formula; symmetry; case; lab value; theory; remark; result
Cl2F6Fe; R-3; lattice fixed to that of OsCl2F6; -; rev-vdW-DF2; -; net magnetic moment μ 0.22 μB/atom
Cl2GaI2Y; P-1; +2% (001) biaxial strain, out-of-plane dimension fixed; -; HSE06; -; electron effective mass 1.19 m0
AuBaScTe3; Cmcm; -; -; AK13; -; mh* (harmonic average over directions) 0.400 m0
PdY8; P-62m; biaxially strained by -1.6% in the (0001) plane; -; r2SCAN; -; mean atomic volume 29.9 Å3/atom
Al5N2P2Sb; I-4m2; -; -; mBEEF; doubtful: it includes the strain energy of another functional's geometry; E_form -0.62 eV/atom
cubic magnesium silicide; -; ε_[111] = +1.6%, uniaxial; unstrained Mg2Si (Fm-3m): highest zone-centre phonon = 266.9 cm⁻¹ (300 K, infrared-active TO mode); optB88-vdW; without LO-TO splitting; highest Γ-point phonon frequency 276 cm-1
AgAuCl6; P312; 0.5 GPa; -; HSE06; -; change in cell volume -2.282 %
FeHfInRh; F-43m; -; -; SOGGA; -; density of states within about 0.4 eV of the Fermi energy 0.473 states/eV per atom
CaIn2Sb; P4/mmm; -; -; mBEEF; doubtful: it relaxed to a cell whose proportions differ from the given one's by over 8%; "density of states within about 0.2 eV of the Fermi energy 0.452 states/eV per atom; avg. Fermi velocity vF 7.391 10⁵ m/s"
Ba3O; Cmme; -; -; SCAN+rVV10; -; mean atomic volume 53.8 Å3/atom
Pt2Tl3; P-3m1; -; -; HSE06; without LO-TO splitting; highest Γ-point phonon frequency 147 cm-1
Hf2Rh; I4/mmm; lattice fixed to that of Ti2Rh; -; rSCAN; -; "density of states within about 0.2 eV of the Fermi energy 0.498 states/eV per atom; avg. Fermi velocity vF 4.594 10⁵ m/s"